Computed values

CaBa2Br6 (R-3m) by DFT (LDA) => computed smallest direct gap 3.808 eV
ZnO (P63mc), (11-20) plane strained biaxially by -0.5% by DFT-HSE06 => computed smallest direct gap 2.406 eV, energy relative to the unstrained cell 0.375 meV/atom, mean in-plane stress, positive in tension -0.997 GPa [experiment: unstrained ZnO (wurtzite, P63mc): band gap = 3.4 eV (300 K)]
Föppl-structure LiO, (10-10) plane strained biaxially by +1.6% by DD-PBE0 => computed smallest direct gap 5.741 eV [experiment: unstrained LiO (P63/mmc): optical gap = 3.0 eV (powder, 295 K, UV/Vis diffuse reflectance)]
Pb2O3 (P21/c) by DFT-PBEsol => computed smallest direct gap 1.187 eV
CdMg3TeS3 (R3m), -0.5% uniaxial deformation along [11-20] by DFT-HSE06 => computed smallest direct gap 2.585 eV
wurtzite MgSe, (10-10) plane strained biaxially by -2.4% by GW (G0W0 from r2SCAN) => computed smallest direct gap 4.503 eV [experiment: unstrained MgSe (zincblende, F-43m): band gap = 4.0 eV]
GeSi2 (I-4m2), (001) plane strained biaxially by -2% by GFN1-xTB (tight binding) => computed smallest direct gap 0.629 eV
Mg5SSe4 (Immm) by DFT-HSE06 => computed smallest direct gap 2.696 eV
AlScCO (P63mc), -1.6% uniaxial deformation along [1-100] by DD-RSH-CAM => computed smallest direct gap 3.664 eV
Al2BAs3 (I-4m2), under 2 GPa pressure by r2SCANh => computed smallest direct gap 1.704 eV
CN (Pnnm) by EV93 => computed smallest direct gap 4.619 eV
Al3GaAs3Sb (P3m1), (0001) plane strained biaxially by +1.2% by DFT-r2SCAN => computed smallest direct gap 0.463 eV
TlKS2 (P-6m2), keeping the RbTlS2 lattice by LDA (VWN) => computed smallest direct gap 1.290 eV
HfSr4Ge3O12 (P-1) by DD-RSH-CAM => computed smallest direct gap 5.581 eV
SnSi2Ge3 (Cm), -1% biaxial strain in the (001) plane by LC-ωPBE => computed smallest direct gap 6.029 eV
In2BiSbTe6 (Pm) by HSE06+D3(BJ) => computed smallest direct gap 0.645 eV
AcHgO6I (P312), +3% biaxial strain in the (0001) plane by DFT-HSE06 => computed smallest direct gap 2.947 eV
YHBr2 (P63/mmc), (0001) plane strained biaxially by -1.2% by MN15-L => computed smallest direct gap 4.483 eV
Sn2SeS3 (R-3m), +2.4% biaxial strain in (0001), no Poisson relaxation by mBJ => computed smallest direct gap 1.544 eV
Al2TeSSe (Cc), keeping the Ga2TeSSe lattice by DFT-HSE06 => computed smallest direct gap 3.349 eV
Zn6Se2TeS3 (P1) by DFT (LDA) => computed smallest direct gap 1.233 eV
SrBaGe (F-43m) by DFT-HSE06 => computed smallest direct gap 0.577 eV
In4TeSe2S (Cm), (100) plane strained biaxially by -4.5% by HSE06+D3(BJ) => computed smallest direct gap 1.575 eV, energy relative to the unstrained cell 34.64 meV/atom, mean in-plane stress, positive in tension -4.537 GPa
GaInLi2Se4 (I-4), +1% uniaxial deformation along [001] by DFT-HSE06 => computed smallest direct gap 2.849 eV